Within HSE06, an yttrium atom occupying a barium lattice site (YBa) (site 2 of 2) in BiHf₂Ba₃O₉ (No. 147) (1-in-9 replacement) (remark: doubtful: it includes the strain energy of another functional's geometry) is found to have a substitution energy of -1.47 eV.
TiPt₂Ni₂Si₃ (No. 3) was studied in r²SCAN, where its volume equals 13.2 Å³ per atom.
Within PET-OMat-S (machine-learned potential), a germanium atom occupying a tin lattice site (GeSn) (site 1 of 3) in Sn₅S₈Se₂ (No. 164) (1-in-15 replacement) (remark: doubtful: it includes the strain energy of another functional's geometry) is found to have a substitution energy of 0.80 eV.
A neutral magnesium antisite on the rhodium site (MgRh) in Zn₂Rh₃MgO₈ (No. 166) (supercell size: 28 atoms) was studied in PBEsol, where its density of states within about 0.4 eV of the Fermi level equals 0.582 states/eV per atom.
Within PBEsol, a niobium atom occupying a scandium lattice site (NbSc) in wolframite-type scandium tantalate (1-in-4 replacement) is found to have a substitution energy of 4.45 eV.
Within r²SCAN, an indium atom occupying a germanium lattice site (InGe) (site 1 of 2) in Pd₂Ge (No. 157) (1-in-9 replacement) is found to have a substitution energy of 0.68 eV.
TaCa₆O₈ (No. 225) was studied in HSE06, where its Poisson's ratio (Hill average) equals 0.230.
Within r²SCAN, a lead atom occupying an aluminum lattice site (PbAl) (next to 6 Al, 3 Co, 4 Ir and 1 Pt) in Al₅PtCo₂Ir₂ (No. 2) (1-in-15 replacement) is found to have a lattice constant a of 4.047 Å, a lattice constant b of 5.206 Å, a lattice constant c of 7.062 Å, a mean distance from the doped site to its 14 nearest neighbours of 2.834 Å and a change in volume per atom of 3.075 %.
Within HSE06, the AlAg₈(100) surface (No. 139) (17.1 Å thick film) (remark: doubtful) is found to have a density of states within about 0.2 eV of the Fermi level of 0.228 states/eV per atom.
Al₂GeSe (No. 47) was studied in TM, where its volume equals 18.2 Å³ per atom.
Within HSE06, the Au₃Co₂Hf₃(101̄0) surface (No. 189) (6.0 Å thick film) is found to have a work function of 3.93 eV.
Ru₂FeCrNb₂ (No. 12) was studied in SCAN+rVV10 (remark: doubtful: it includes the strain energy of another functional's geometry), where its energy of mixing from Nb2CrFe3 and Nb2CrRu3 in the R-3m structure equals -69.36 meV/atom.
Within PET-MAD-S 1.6 (machine-learned potential), the InRbPo(110) surface (No. 63) (8.9 Å thick film) is found to have a surface energy of 0.41 J/m².
Within PBEsol, a neutral titanium monovacancy (VTi) (site 1 of 2) in GaTi₄C₂S (No. 187) (32-atom host supercell, chemical potentials taken from the elemental phases) is found to have a formation energy of 5.20 eV.
1T-vanadium disulfide was studied in rVV10, where its density of states within about 0.4 eV of the Fermi level equals 0.620 states/eV per atom, its spin polarisation near the Fermi level equals 11.96 % and its largest spin moment on one atom equals 0.587 μB.
the ZrBe₂(112̄0) surface (No. 191) (9.5 Å thick film) was studied in mTASK, where its theoretical band gap equals 0.00 eV.
A neutral oxygen monovacancy (VO) (site 1 of 4) in NpNaCO₅ (No. 31) (supercell size: 32 atoms) was studied in PBEsol, where its net spin moment of the cell equals 8 μB and its largest spin moment on one atom equals 1.516 μB.
Within r²SCAN, Tm₂Ba₃O₅Cl₂ (No. 139) is found to have a largest spin moment on one atom of 1.919 μB.
A neutral Ta vacancy (site 5 of 5) in Ta5WCN5 (Pm) (24-atom cell, from the pure elements) was studied in PBEsol, where its formation energy equals 4.08 eV.
Within LAK, Na₂Sb₂SeS₃ (No. 6) (remark: doubtful: it includes the strain energy of another functional's geometry) is found to have an energy of mixing from NaSbSe2 and NaSbS2 in the R-3m structure of -17.59 meV/atom.
Within TASK, a sulfur atom occupying an iodine lattice site (SI) (site 2 of 2) in GaNa₂I₃ (No. 71) (1-in-27 replacement) is found to have a net spin moment of the cell of 0.971 μB and a largest spin moment on one atom of 0.155 μB.
Li3Lu3SeS5 (Cm) was studied in PET-MAD-S 1.6 (machine-learned potential), where its volume equals 19.8 Å³ per atom.
the Co₃Mn₂Ta(010) surface (No. 65) (18.5 Å thick film) was studied in r²SCAN, where its density of states within about 0.2 eV of the Fermi level equals 0.449 states/eV per atom, its spin polarisation near the Fermi level equals 33.04 % and its largest spin moment on one atom equals 3.791 μB.
Within PBEsol, the MoW₄Ta₂(010) surface (No. 8) (6.7 Å thick film) is found to have a surface energy of 3.45 J/m².
Within PBEsol, Ir₃Cr (No. 221) is found to have a magnetic moment of 0.30 μB per atom.
Within LC-ωPBE, a zirconium atom occupying a titanium lattice site (ZrTi) in TiLi₂TeO₆ (No. 146) (1-in-4 replacement) is found to have a theoretical widest gap near the Fermi level of 9.498 eV and a theoretical gap between filled and empty levels of 9.498 eV. Experiment gives undoped TiLi2TeO6 (Pnn2) a band gap of 3.67 eV.
Within PET-OMat-S (machine-learned potential), BiCuSr (No. 129) is found to have a bulk modulus of 39 GPa.
Al₅InAs₆ (No. 6) was studied in PBEsol, where its hole mass (harmonic mean over directions) equals 0.216 m_e.
Within r²SCAN, the scheelite-type yttrium orthovanadate(101) surface (13.7 Å thick film) is found to have a surface energy of 1.10 J/m².
the AuKS₃(001) surface (No. 15) (6.9 Å thick film) was studied in HISS, where its electron affinity equals 2.43 eV.
Within PBEsol, the (010) surface of VGaO3 (Cmcm) (12.1 Å film) (remark: not the ground state) is found to have a density of states within about 0.2 eV of the Fermi level of 0.578 states/eV per atom, a spin polarisation near the Fermi level of 99.96 % and a largest spin moment on one atom of 1.672 μB.
Within r²SCAN, an iodine atom occupying a tellurium lattice site (ITe) in ZrTe (zirconium monotelluride) (No. 187) (1-in-18 replacement) is found to have a substitution energy of 1.36 eV.